DFT results

Compound; Symmetry; System; Method; Result; measured
orthorhombic PtPd; Amm2, no. 38; in the unit cell of NiPt; PBEsol; density of states within about 0.2 eV of the Fermi level 1.740 states/eV per atom; -
tetragonal ordered CdS0.8Se0.2; I4/m, no. 87; -1% axial strain in the [001] direction; vdW-DF-C09; computed band gap 0.00 eV; -
tetragonal Ru5NbGe4; P4/mmm, no. 123; -; PBEsol; density of states within about 0.2 eV of the Fermi level 0.427 states/eV per atom; -
cubic Cr2Ti; Fd-3m, no. 227; -1.2% axial strain in the [111] direction; PET-OMAD-S (machine-learned potential); volume 12.9 Å³/atom; unstrained Cr2Ti (P63/mmc): volume = 14.05 Å³/atom (diffraction)